Calculated properties

DFT-r2SCAN predicts that monoclinic ZnAs2 (carriers: electrons, level: amset, length: 16, thickness: 5, oxide: 1, gates: 2, supply: 0.7, off: -8) has a mobility of electrons along the channel of 2060 cm²/(V s) and a rate at which polar phonons scatter the channel's electrons of 8.1 per ps.

DFT-r2SCAN gives the (111) surface of NiPd3S4 (P42/m) (no spin) a surface energy of 1.01 J/m2.

derived from HSE06, and from the study of self-trapping (r²SCAN, with the carrier's self-interaction removed), with any spin-orbit correction predicts that spinel MgAl5O7N (R3m) has a computed band gap, with any spin-orbit shift, less the depth of the self-trapped hole's level of 3.53 eV.

DFT-r2SCAN gives Ba6AgP2 (P-31m) a bulk modulus of 18 GPa.

spin-polarised G₀W₀@r²SCAN gives La2MgNbO6 (P21/c) (start: r²SCAN) a margin from the conduction edge up to the lowest empty d level by G0W0 from r2SCAN of 0.00 eV.

r²SCAN+U gives Mg5VO6 (C2/m) a shear modulus of 129 GPa and a Young's modulus of 309 GPa.

SCAN gives GeSiS4 (I-4) a net magnetic moment of 0.00 μB/atom.

DFT-r2SCAN gives Mg2HfTa3N6 (P63/mcm) a computed band gap of 0.00 eV.

DFT-r2SCAN predicts that TiS3 (P21/m) has a mean electron effective mass of 0.89 m_e.

r²SCAN+U predicts that Bi5Fe2O12 (C2/m) has a formation energy of -1.33 eV/atom.

DFT-r2SCAN gives BaNdInO4 (P21/c) a volume of 16.0 Å³/atom. In experiments on it, the volume is 15.78 Å³/atom (293 K, diffraction).

r²SCAN+D4 predicts that Ta2NbSe2S4 (Cm) has a bulk modulus of 45 GPa.

r²SCAN+rVV10 predicts that Ag2MgSnSeS3 (Cm) has a formation energy of -0.62 eV/atom.

r²SCAN, against HSE06's band edges predicts that Cu in an interstitial position (Cu_i) in langasite-type La3Ga5ZrO14 has a defect's donor level, below the conduction-band bottom of 1.14 eV, a defect's deepest level, from the nearer band edge of 2.06 eV and a defect's acceptor level, above the valence-band top of 4.45 eV.

HSEsol predicts that CaHgO2 (R-3m) has a computed least direct gap of 4.15 eV, a density of 6.73 g/cm³ and an energy above competing phases of -112 meV/atom.

DFT-PBEsol gives C15 LaRu2 (Fd-3m) (compare: mixture) a band gap in PBEsol of 0.00 eV. When it is measured, the band gap is 0 eV (Laves, a metal, no gap).

a fit to the RPA's screening (on r²SCAN's bands) predicts that Rb2NaBiSe4 (I-42m) has an inverse range of the screening of 1.12 Å⁻¹.

DFT-r2SCAN predicts that Ta8Sn (I4/mmm) has a net magnetic moment of 0.00 μB/atom.

r²SCAN, harmonic gives YNbN2 (P63/mmc) a lowest optical phonon at Γ (negative if imaginary) by r2SCAN of 116 cm⁻¹, a highest phonon at Γ without the LO shift by r2SCAN of 672 cm⁻¹, a lowest phonon among the waves that double the cell (negative if imaginary) by r2SCAN of 70 cm⁻¹, a most imaginary phonon (negative, or 0 if there is none) by r2SCAN of 0 cm⁻¹, a top of the phonon spectrum by r2SCAN of 672 cm⁻¹ and a mean phonon frequency by r2SCAN of 373 cm⁻¹.

DFT-r2SCAN predicts that Na3AgS2 (Ibam) has a net magnetic moment of 0.00 μB/atom.

DFT-r2SCAN predicts that the Zr5Sn3B(11-20) surface (P63/mcm) has a surface energy of 1.57 J/m2.

DFT-HSE06 predicts that LaSc3Te6 (P21/m) has a computed least direct gap of 0.49 eV and a computed band gap with spin-orbit coupling of 0.32 eV.

r²SCAN+rVV10 gives Sc5As4Te (Immm) a formation energy of -1.57 eV/atom.

RPBE predicts that the rock-salt PbPo(110) surface (remark: on (110), C nearest to Pb, O to Pb and Po) has a barrier to splitting gaseous CO2 in RPBE of 3.106 eV, an energy of CO2's fragments side by side in RPBE of 2.48 eV and a transition-state energy for splitting CO2 in RPBE of 3.11 eV.